SnS (Pnma): theory against experiment

Shear modulus. Calculations give 16.05 GPa with PET-MAD-S 1.6 (machine-learned potential), 24.61 GPa with DFT (PBEsol) and 26.35 GPa with DFT (LDA). Experiment gives 14.5 GPa (ultrasonic pulse echo), 23.1 GPa (at room temperature, from the speeds of sound, on a sintered polycrystal) and 23.11 GPa (polycrystal, 97% dense, ultrasonic speeds).